First-principles data

Q: What does RPBE against the same mixture give for Cu2SrSi2 (I4/mmm, No. 139) (compare: mixture)?
A: The energy above the competing-phase mixture (RPBE) is -4 meV atom⁻¹.

Q: What does r2SCAN meta-GGA give for Ga7Zn2Pd4Li5 (P-3m1, No. 164)?
A: The formation energy per atom is -0.5 eV/atom.

Q: What does r²SCAN+rVV10 give for chromium sulfide chloride (Pmmn, No. 59)?
A: The largest principal effective mass of holes is 2.49 m₀, the splitting between the top two valence bands at the VBM is 0.45 eV, the smallest vertical gap to the next band up among states near the conduction band edge is 0.00 eV and the minimum splitting between the top two valence bands near the VBM is 0.28 eV.

Task: estimate the r2SCAN meta-GGA result for Ba2NiCu (P63/mmc).
Answer: net magnetization 0.0 μB/atom

Task: estimate the anisotropic Eliashberg theory in PBEsol result for ZnHf2H2 (I4/mmm, No. 139).
Answer: superconducting critical temperature T_c (anisotropic Migdal–Eliashberg) 0.0 K

Q: What does a learned potential, Reuss's bound at 300 K, on a structure that the potential relaxed and DFT didn't give for D022 titanium trialuminide?
A: The Reuss-averaged bulk modulus B_R at 300 K (ML potential) is 103.8 GPa.
When it is measured, the bulk modulus is 97 GPa (ultrasonic pulse echo).

Q: What does r2SCAN meta-GGA give for Na3YIn2O6 (C2/m)?
A: The electron effective mass m* is 0.36 m₀.

Q: What does r2SCAN meta-GGA give for Ir2Lu3Li7 (P4/mmm, No. 123)?
A: The formation energy per atom is -0.3 eV/atom.

Task: estimate the r2SCAN meta-GGA result for Mg3Ir5B2 (P4/mbm).
Answer: calculated E_g 0.0 eV

Q: What does r2SCAN meta-GGA give for BiSrO2Br (Cmcm, No. 63)?
A: The ε_∞ (r2SCAN) is 4.04.

Q: What does a learned potential, quasi-harmonic to first order, on a structure that the potential relaxed and DFT didn't give for CaGeN2 (Pna21, No. 33)?
A: The thermal expansion coefficient along the c axis at 300 K from a machine-learned potential is 12.7 ppm/°C.

Q: What does r²SCAN+D4 give for CHF (Amm2, No. 38)?
A: The net magnetization is 0.0 μB/atom.

Q: What does r2SCAN meta-GGA give for AuNa2N3 (I4/mmm, No. 139)?
A: The average volume per atom is 14 Å³/atom.

Q: What does DFT (PBEsol) give for OsAc3 (P-3m1, No. 164)?
A: The density is 9.65 g/cm³ and the density of states at the Fermi level is 1.27 per eV per atom.

Task: estimate the r²SCAN+rVV10 result for disodium sulfide (P63/mmc, No. 194).
Answer: density 2.19 g/cm³, energy above the convex hull of competing phases 86 meV atom⁻¹ and E_coh per atom 2.97 eV/atom
Experimentally, Na2S (Fm-3m) has a cohesive energy of 208 kcal/mol (298 K). Experimentally, Na2S (cubic, Fm-3m) has a density of 1.856 g/cm³ (287 K).

Q: What does r2SCAN meta-GGA give for PrPdSb (F-43m)?
A: The formation energy per atom is -1.2 eV/atom.

Task: estimate the r2SCAN meta-GGA result for SnFe7N2 (I-42m, No. 121).
Answer: average volume per atom 12 Å³/atom

Q: What does HSE06 hybrid DFT give for skutterudite Ir2Sn3Te3?
A: The calculated direct band gap is 1.14 eV and the calculated SOC-corrected band gap is 1.14 eV.

Task: estimate the r²SCAN+rVV10 result for BiCuHgS3 (R3m).
Answer: density 6.89 g/cm³ and E_coh per atom 3.04 eV/atom

Q: What does r²SCAN+rVV10 give for NaGeP (R3m, No. 160) (remark: without LO-TO splitting)?
A: The top zone-centre optical mode is 370 cm-1.

Task: estimate the r2SCAN meta-GGA result for Cd4Rh2Ca3 (P-62m, No. 189).
Answer: net magnetization 0.0 μB/atom

Task: estimate the r2SCAN meta-GGA result for InKCl3F (Pmmn, No. 59).
Answer: average volume per atom 28 Å³/atom

Q: What does r²SCAN+rVV10 give for PbZr2C (P63/mmc, No. 194)?
A: The net magnetization is 0.0 μB/atom.

Q: What does r²SCAN+D4 give for GaTeI (Pnma, No. 62)?
A: The formation energy per atom is -0.5 eV/atom.